DFT results

Crystal & Symmetry & Method & Remark & Volume per atom [A^3/atom] & measured \\
\hline
CsRbF$_2$ & R-3m & WC & - & 24 & - \\
In$_2$NAs & P3m1 & PET-OMat-S (machine-learned potential) & - & 22 & - \\
Ge$_2$Se$_3$S & P1 & MACE-MPA-0 (machine-learned potential) & - & 31 & - \\
Na$_5$Li$_3$HfO$_6$ & R3 & PBEsol & - & 12 & - \\
Hf2GeSiO8 & C2/m & LDA & - & 10 & - \\
NiAs-type ZrTe & P6$_3$/mmc & PBE & - & 24 & volume 22.75 Å³/atom (diffraction) \\
PtS$_2$ & P-3m1 & PBE+D3(BJ) & - & 17 & volume 18.26 Å³/atom (diffraction) \\
InN & F-43m & r2SCAN & - & 16 & InN (P63mc): volume 15.39 Å³/atom (diffraction) \\
zinc-blende TiC & F-43m & SevenNet-l3i5 (machine-learned potential) & - & 13 & TiC (Fm-3m): volume 10.13 Å³/atom (diffraction) \\
NaLiSc$_4$Au$_2$O$_8$ & P-1 & PBE & - & 14 & - \\
Hf$_4$ZrTiN$_4$ & Pm & PBE & - & 14 & - \\
Ba$_2$ZrTiO$_6$ & P4/mmm & rigid-ion Morse (force field) & - & 14 & - \\
TiAl$_2$ & Cmmm & MACE-MPA-0 (machine-learned potential) & - & 16 & volume 16.09 Å³/atom (diffraction) \\
CuAl2-type FeSn$_2$ & - & PET-OMat-S (machine-learned potential) & not the ground state & 19 & volume 18.92 Å³/atom (295 K, diffraction) \\
CuPt-ordered In2AsSb & R3m & PBEsol & - & 31 & - \\
HfGe$_2$ & Cmcm & PET-OMAD-S (machine-learned potential) & - & 17 & volume 18.03 Å³/atom (diffraction) \\
rhombohedral K$_2$Sn$_2$O$_3$ & - & PBE & - & 22 & volume 21.28 Å³/atom (diffraction) \\
In & Im-3m & PBEsol & - & 26 & In (I4/mmm): volume 25.49 Å³/atom (diffraction) \\
zircon-type ScPO4 & I41/amd & PBE & - & 11 & volume 10.50 Å³/atom (diffraction) \\
α-quartz SiO2 & P3221 & PBEsol & - & 13 & volume 12.57 Å³/atom (diffraction) \\
GeSiCSn & P3m1 & PET-OMat-S (machine-learned potential) & - & 19 & - \\
TaV$_3$P$_4$ & Cm & PBEsol & - & 14 & - \\
Si7C & P-43m & PBEsol & - & 17 & - \\
TiRuO4 & P-421m & MACE-MPA-0 (machine-learned potential) & - & 11 & - \\
ordered CdS0.125Se0.125Te0.75 & #25 & PBE & - & 34 & - \\
Sc$_2$InCu$_3$O$_6$ & C2/m & LDA+U & - & 13 & - \\
Li$_2$GaAlO$_4$ & C2/m & MACE-MPA-0 (machine-learned potential) & - & 9 & - \\
ScInGa$_2$O$_6$ & R3 & LDA & - & 10 & - \\
ScAlN2 & Pna21 & r²SCAN+rVV10 & - & 12 & - \\
B2AsBi & P-4m2 & PBE & - & 17 & - \\
half-Heusler LuPtBi & - & PET-OMat-S (machine-learned potential) & - & 25 & - \\
W$_2$MoS$_3$Se$_3$ & Cm & PBE+D3(BJ) & - & 19 & - \\